Calculated properties

Experimentally, NbP (non-centrosymmetric body-centred tetragonal (NbAs type), I41md) at ambient pressure has a highest zone-centre phonon of 389.2 cm⁻¹ (single crystal, 300 K, polarized micro-Raman).
Task: estimate the GGA-PBEsol result for NbP (niobium phosphide) (space group I41md) (at 12 GPa) (remark: without LO-TO splitting).
Answer: maximum zone-center phonon frequency (no LO-TO splitting) 416 cm-1

Q: What does GGA-PBEsol give for L21 AlCu2Ti (at 16 GPa) (remark: without LO-TO splitting)?
A: The maximum zone-center phonon frequency (no LO-TO splitting) is 343 cm-1.

Task: estimate the PET-OMat-S (machine-learned potential) result for TaSiC2 (space group P-6m2) (remark: without LO-TO splitting).
Answer: maximum zone-center phonon frequency (no LO-TO splitting) 710 cm-1

Task: estimate the GGA-PBEsol result for α′-Ag3In (space group Pm-3m) (at 7.5 GPa) (remark: without LO-TO splitting).
Answer: maximum zone-center phonon frequency (no LO-TO splitting) 185 cm-1

Q: What does GGA-PBEsol give for YPtP (space group F-43m) (remark: without LO-TO splitting)?
A: The maximum zone-center phonon frequency (no LO-TO splitting) is 226 cm-1.

When BaS (Fm-3m) is measured, the highest zone-centre phonon is 150 cm⁻¹ (infrared reflection TO mode).
Task: estimate the GGA-PBEsol result for B1 barium sulfide (remark: without LO-TO splitting).
Answer: maximum zone-center phonon frequency (no LO-TO splitting) 147 cm-1

Q: What does EAM (force field) give for Al3NiAg (space group P3m1) (remark: without LO-TO splitting)?
A: The maximum zone-center phonon frequency (no LO-TO splitting) is 297 cm-1.

Task: estimate the GGA-PBEsol result for cristobalite-type boron arsenate (space group I-4) (remark: without LO-TO splitting).
Answer: maximum zone-center phonon frequency (no LO-TO splitting) 937 cm-1

Task: estimate the GGA-PBEsol result for Ru3Cu (space group P-6m2) (remark: without LO-TO splitting).
Answer: maximum zone-center phonon frequency (no LO-TO splitting) 285 cm-1

Task: estimate the PET-MAD-S 1.6 (machine-learned potential) result for Ni3Si (trinickel silicide) (space group Pm-3m) (-1.6% uniaxial strain along [111]) (remark: without LO-TO splitting).
Answer: maximum zone-center phonon frequency (no LO-TO splitting) 337 cm-1

In experiments on unstrained AlP (zincblende, F-43m), the zone-centre TO phonon is 54.62 meV, or 440.5 cm⁻¹ (300 K).
Task: estimate the GGA-PBEsol result for cubic aluminum phosphide (+1.5% shear strain between [001] and [110]) (remark: without LO-TO splitting).
Answer: maximum zone-center phonon frequency (no LO-TO splitting) 437 cm-1

As measured, ZnS (F-43m) has a highest zone-centre phonon of 276.9 cm⁻¹ (inelastic neutron scattering at room temperature).
Task: estimate the GGA-PBEsol result for wurtzite zinc sulfide (remark: without LO-TO splitting).
Answer: maximum zone-center phonon frequency (no LO-TO splitting) 337 cm-1